Simulation summary

With SevenNet-l3i5+D3(BJ) (machine-learned potential), we obtain for Hg₂Zn₂S₃Se in Pmm2 an atomic volume of 23.3 A^3/atom.
Calculations on cubic double perovskite TaBiBa₂O₆ with PBEsol yield an atomic volume of 15.8 A^3/atom.
Calculations on Ga₄TeSeS₂ in P3m1 (-2% uniaxial deformation along [11̄00]) with PBE+D3(BJ) yield an atomic volume of 24.1 A^3/atom.
With PBEsol, we obtain for SnAgF₆ in P1̄ (biaxial ε_∥ = -3%, (001) plane) an atomic volume of 13.5 A^3/atom. Measurements on unstrained SnAgF6 (P-1) find a volume of 14.73 Å³/atom (diffraction).
With PET-MAD-S 1.6 (machine-learned potential), we obtain for In5Te3S2 in I4/mmm (-1.5% uniaxial strain along [100]) an atomic volume of 27.1 A^3/atom.
Calculations on Zr₂SrBaO₆ in Cmmm with r²SCAN yield an atomic volume of 14.5 A^3/atom.
Calculations on Sn₂Ni₂ZrHf in R3m with PBE yield an atomic volume of 19.2 A^3/atom.
Calculations on full-Heusler Pd₂LiGe with PW91 yield an atomic volume of 14.2 A^3/atom.
Calculations on GaAl₃P₄ in P4̄3m with GFN1-xTB (tight binding) yield an atomic volume of 21.7 A^3/atom.
Calculations on rock-salt LaAs in Fm-3m (+1% uniaxial strain along [111]) with PET-OMAD-S (machine-learned potential) yield an atomic volume of 28.9 A^3/atom. When unstrained LaAs (Fm-3m) is measured, the volume is 29.09 Å³/atom (diffraction).
Calculations on GeSc₄Te₇ in P3̄m1 (biaxial ε_∥ = -1.6%, (0001) plane) with rev-vdW-DF2 yield an atomic volume of 28.5 A^3/atom.
With PBE, we obtain for VGe3 in Pm-3n an atomic volume of 16.6 A^3/atom.
With LDA, we obtain for GaAlN2 in P3m1 (+2% uniaxial strain along [11-20]) an atomic volume of 11.0 A^3/atom.
With PBE, we obtain for Li2NbBiO6 in R-3 (+4.5% biaxial strain in the (0001) plane) an atomic volume of 12.0 A^3/atom.
With r²SCAN, we obtain for Al₃Sc₄N₇ in R3̄m (biaxial ε_∥ = -2%, (0001) plane) an atomic volume of 9.8 A^3/atom.
Calculations on InSc₅N₆ in P2/m (biaxial ε_∥ = +0.8%, (001) plane) with PBEsol yield an atomic volume of 11.5 A^3/atom.
Calculations on Sn4Se5S3 in P3m1 with PET-MAD-S 1.6+D3(BJ) (machine-learned potential) yield an atomic volume of 24.8 A^3/atom.
Calculations on Sn₄PbS₅ in I4/mmm (biaxial ε_∥ = +1.5%, (001) plane) with PET-OMAD-S (machine-learned potential) yield an atomic volume of 24.7 A^3/atom.
With SevenNet-l3i5 (machine-learned potential), we obtain for GaAg₆Sb in Pmm2 (-1.5% uniaxial deformation along [100]) an atomic volume of 18.9 A^3/atom.
With PET-MAD-S 1.6 (machine-learned potential), we obtain for TiZrO₄ in I4₁/amd an atomic volume of 12.3 A^3/atom.
Calculations on tetragonal TaNaO₃ with PBEsol yield an atomic volume of 11.9 A^3/atom. When TaNaO3 (Pnma) is measured, the volume is 11.74 Å³/atom (diffraction).
With PBEsol, we obtain for AlGa₃As₄ in I4̄2m (biaxial ε_∥ = +1%, (100) plane) an atomic volume of 23.3 A^3/atom.
With r²SCAN, we obtain for AlGaB₂N₄ in Cm an atomic volume of 8.3 A^3/atom.
Calculations on fluorite-type CoSi2 in Fm-3m (-1.5% biaxial strain in the (110) plane) with PET-MAD-S 1.6 (machine-learned potential) yield an atomic volume of 12.2 A^3/atom. Measurements on unstrained CoSi2 (Fm-3m) find a volume of 12.87 Å³/atom (diffraction).